PBE gives Fe3Co4Al intermetallic (Im-3m) a calculated band gap of 0.00 eV. HSE06 gives Rb2NaBiF6 (Fm-3m) a calculated direct band gap of 6.45 eV, a ρ of 4.59 g/cc and an energy above the lowest-energy combination of other phases of 11 meV per atom. r²SCAN gives MgNi (Pm-3m) a bulk modulus B0 of 97 GPa. r2SCAN+rVV10 predicts that FeCl2 (P21/c) has a volume per atom of 21.1 Å³ per atom. Experiment gives FeCl2 (R-3m) a volume of 21.91 Å³/atom (diffraction). r2SCAN+rVV10 predicts that Dy2S3 (dysprosium sulfide) (R-3c) has a volume per atom of 25.0 Å³ per atom. Experimentally, Dy2S3 (Pnma) has a volume of 21.38 Å³/atom (diffraction). r2SCAN+U predicts that CaY2V2O8 (calcium yttrium vanadium oxide) (P-42_1m) has a ρ of 4.43 g/cc. r2SCAN+U predicts that CoMnTi2O6 (cobalt manganese titanium oxide) (P1) has a magnetization M of 0.20 μB/atom. r2SCAN+rVV10 gives MnPtF6 (R-3) a largest local moment of 4.07 μB, a μ0M of 0.00 T and a magnetic energy difference ΔE = E_other − EFM (lowest-energy other order) of -12 meV per magnetic atom. r²SCAN gives LaAl2 intermetallic (P6/mmm) a calculated band gap of 0.00 eV. Experimentally, LaAl2 (Fd-3m) has a band gap of 0 eV (a metal, no gap). r2SCAN+rVV10 predicts that Tl2F3 (thallium fluoride) (P2_1/c) has an elastic shear modulus of 7 GPa and a modulus of elasticity of 19 GPa. derived from a Pourbaix diagram (r2SCAN, with tabulated energies of ions and oxides) gives InMo3Te3 (P63/m) a highest energy above the Pourbaix hull per Mo atom at pH 0 for potentials from −0.2 to 0.2 V of 1.73 eV. r²SCAN predicts that SrMo6Se2S6 (R-3) has a volume per atom of 19.9 Å³ per atom.